Task: estimate the hybrid DFT (HSE06) result for CaCu2S2 (calcium copper sulfide) (P-3m1, No. 164).
Answer: E_form -1.1 eV per atom

Task: estimate the DSH result for TiInAgCu2Se4 (P-42m, No. 111).
Answer: computed minimum direct band gap 2.354 eV

Task: estimate the PET-OMat-S (machine-learned potential) result for CsTaBr6 (cesium hexabromotantalate(V)) (C2/m, No. 12).
Answer: E_form -1.4 eV per atom

Task: estimate the DFT (PBEsol) result for the Fe-Co-Pt compound FeCoPt (P63/mmc, No. 194) (at 3 GPa).
Answer: dilatation ΔV/V -1.206 %

Task: estimate the hybrid DFT (HSE06) result for the Sc-Nb-Ni-Al compound ScNbNi4Al2 (P-6m2, No. 187).
Answer: c33 229.0 GPa, c44 40.47 GPa, Poisson's ratio (Voigt–Reuss–Hill average) 0.344, vL (polycrystal) 5.934 km s⁻¹, vt (polycrystal) 2.893 km s⁻¹ and Debye characteristic temperature from elastic data 403.0 K

Q: What does r2SCAN+rVV10 give for the Nb-Ru-Rh-Al compound NbRu5RhAl5 (I-4m2, No. 119)?
A: The DOS within ~0.4 eV of EF is 0.475 states/eV per atom.

Task: estimate the SevenNet-l3i5 (machine-learned potential) result for TiRh2Al5 (Cm) (remark: without LO-TO splitting).
Answer: highest optical phonon frequency at Γ 408 1/cm

Task: estimate the HISS result for Mn2SeTe (P3m1, No. 156) (on the lattice of Cd2SeTe).
Answer: computed energy band gap 1.5 eV
Measurements on Mn2SeTe (alloy, P63mc) find a band gap of 2.7 eV (film, UV-visible optical transmission).

Q: What does DFT (PBEsol) give for Ga2ScAlO6 (gallium scandium aluminum oxide) (C2/m, No. 12) (remark: without LO-TO splitting)?
A: The highest optical phonon frequency at Γ is 716 1/cm.

Q: What does HISS give for Ni2O3 (nickel(III) oxide) (Ia-3, No. 206)?
A: The DOS within ~0.4 eV of EF is 0.180 states/eV per atom, the electron spin polarization in an energy window around EF is 100 % and the largest local magnetic moment (spin contribution) is 1.308 μ_B.

Task: estimate the vdW-DF-C09 result for C7H6N4S (P-1, No. 2) (remark: doubtful: it includes the strain energy of another functional's geometry).
Answer: E_form 0.1 eV per atom

Task: estimate the DFT (PBEsol) result for NpPd2Si2 (neptunium palladium silicide) (I4/mmm, No. 139) (+3.6% biaxial strain in the (110) plane) (remark: not the ground state; doubtful: the result may have an error that comes from the set-up or the analysis).
Answer: largest local magnetic moment (spin contribution) 3.438 μ_B

Task: estimate the rSCAN result for zinc blende titanium carbide (remark: doubtful: it includes the strain energy of another functional's geometry).
Answer: energy difference ΔE vs. the rock salt (B1) structure 687.9 meV/atom

Task: estimate the DFT (PBEsol) result for La3ScSb5 (lanthanum scandium antimonide) (P63/mcm, No. 193).
Answer: density 7.197 g/cm3, average nearest-neighbour interatomic distance 3.075 Å, lattice parameter a 9.514 Å, c lattice constant 6.302 Å and average distance from the Sc site to its 8 nearest neighbors 2.986 Å

Q: What does SCAN give for TiTa3C2 (titanium tantalum carbide) (C2/m, No. 12) (remark: doubtful: it includes the strain energy of another functional's geometry)?
A: The E_form is -0.7 eV per atom.

Q: What does DFT (PBEsol) give for K2ScInO4 (potassium scandium indium oxide) (P-6m2, No. 187)?
A: The computed minimum direct band gap is 2.483 eV.

Q: What does BLYP give for NiMgC2O6 (R-3, No. 148)?
A: The largest local magnetic moment (spin contribution) is 1.598 μ_B.

Task: estimate the OFR2 result for ZrAgSi2 (zirconium silver silicide) (P4/nmm, No. 129).
Answer: E_form -0.4 eV per atom

Task: estimate the DFT (PBEsol) result for Hf4CoP (hafnium cobalt phosphide) (P4/mcc, No. 124) (-0.75% uniaxial strain along [001]).
Answer: DOS within ~0.4 eV of EF 0.900 states/eV per atom and σ (uniaxial, tension positive) -1.407 GPa

Q: What does mBEEF give for the Mg-Pd-In compound Mg5PdIn2 (I4/mmm, No. 139) (+1% biaxial strain in the (001) plane)?
A: The atomic volume is 20 Å3/atom.

Task: estimate the hybrid DFT (HSE06) result for the Pd-Cd compound Pd6Cd (R-3, No. 148).
Answer: DOS within ~0.2 eV of EF 0.687 states/eV per atom

Q: What does PBEsol+SOC give for the Mo-Co-Ni compound MoCoNi2 (P4/mmm, No. 123)?
A: The DOS within ~0.2 eV of EF is 1.462 states/eV per atom.

Q: What does hybrid DFT (HSE06) give for the Ni-Ag compound Ni7Ag (Fm-3m, No. 225) (on the lattice of Cu7Ag) (remark: doubtful: the cells may be in different spin or electronic states, so their differences needn't come from the stated change)?
A: The DOS within ~0.2 eV of EF is 0.443 states/eV per atom, the electron spin polarization in an energy window around EF is -41.09 % and the largest local magnetic moment (spin contribution) is 1.047 μ_B.

Task: estimate the DFT (r2SCAN) result for AuFe4GeC2 (P-6m2, No. 187).
Answer: net magnetic moment μ 0.8 μB per atom